First-principles data

When Y5Pd2Au (I4/mcm) is calculated with r²SCAN (remark: with spin-orbit coupling), the signed distance to the hull of all other phases (positive above) is 41 meV/atom.
When monoclinic lanthanum titanium fluoride LaTiF7 (P21) is calculated with r²SCAN, the formation energy per atom is -4.04 eV atom⁻¹.
When rhombohedral barium nickel oxide Ba3NiO4 (R-3) is calculated with r2SCAN+U+rVV10, the volume is 18.2 Å³/atom.
When orthorhombic strontium tantalum nitride Sr2TaN3 (Cmcm) is calculated with r²SCAN, the theoretical density is 6.82 g/cc, the signed distance to the hull of all other phases (positive above) is 50 meV/atom and the cohesive energy E_c is 5.63 eV atom⁻¹.
When triclinic Al2AsBiO6(0 0 1) surface (P-1) is calculated with r²SCAN, the valence band maximum below the vacuum level is 5.12 eV.
We ran r²SCAN on InTiSbO6 (P312) and found that its volume is 11.7 Å³/atom.
We ran HSE06 on orthorhombic CaTh(PO4)2 (calcium thorium phosphate) (Pnma) and found that its formation energy per atom is -3.10 eV atom⁻¹.
When orthorhombic As2Cd2Se2Sr3(0 5 1) surface (Pnnm) is calculated with r2SCAN+rVV10, the surface energy is 0.71 J/m².
When tetragonal sodium copper selenide NaCuSe (P4/nmm) is calculated with r²SCAN, the formation energy per atom is -0.72 eV atom⁻¹.
We ran r²SCAN on TiMn6Ge6 (P6/mmm) and found that its net magnetic moment μ is 1.00 Bohr magnetons per atom.
We ran r²SCAN on CaGdPt2 (P4/mmm) and found that its formation energy per atom is -1.10 eV atom⁻¹.
We ran r²SCAN on trigonal BiC2InZr3 (P3m1) and found that its net magnetic moment μ is 0.00 Bohr magnetons per atom.
We ran r2SCAN+rVV10 on orthorhombic scandium nickel silicide ScNiSi2 (Cmcm) and found that its theoretical energy gap is 0.00 eV.
When orthorhombic AgAu2LiO6Ti2 (Cmcm) is calculated with r²SCAN, the compression modulus is 130 GPa.
When skutterudite Ir2Se3Sn3 (R-3) is calculated with r2SCAN+rVV10, the compression modulus is 109 GPa.
We ran r2SCAN+U+rVV10 on monoclinic NaCuO2 (sodium cuprate(III)) (C2/m) and found that its theoretical density is 4.45 g/cc and its signed distance to the hull of all other phases (positive above) is -63 meV/atom.
We ran r²SCAN on orthorhombic BGaMgO4(1 1 2) surface (Imma) (remark: perhaps lowered by a distortion) and found that its surface energy is 0.24 J/m².
When monazite-type BiPO4 (P21/c) is calculated with r²SCAN, the volume is 12.4 Å³/atom. In experiments on BiPO4 (P21/m), the volume is 13.44 Å³/atom (diffraction).
When a neutral Se vacancy in rhombohedral As2Se2Sr3Zn2 (R-3m) (Se-rich growth conditions) is calculated with r2SCAN+rVV10, the defect formation enthalpy ΔH_f is 4.89 eV.
When tetragonal intermetallic Zr3MnPd12 (P4/mmm) is calculated with r²SCAN, the formation energy per atom is -0.74 eV atom⁻¹.
We ran r2SCAN+rVV10 on rhombohedral tantalum sulfide Ta16S33 (R3m) and found that its theoretical density is 6.57 g/cc, its signed distance to the hull of all other phases (positive above) is 43 meV/atom, its cohesive energy E_c is 5.94 eV atom⁻¹ and its density of states at the Fermi level is 0.35 per eV per atom.
We ran r²SCAN on triclinic nickel bismuth sulfide Ni27Bi15S16 (P1) and found that its volume is 17.7 Å³/atom.
We ran r2SCAN+U on La15AgCu16O48 (Cm) and found that its largest local moment is 0.81 μB and its magnetisation μ_0M is 0.00 T.
We ran r²SCAN on Ni4VO8 (R3m) (remark: the magnetic order is undecided) and found that its largest local moment is 1.51 μB and its magnetisation μ_0M is 0.00 T.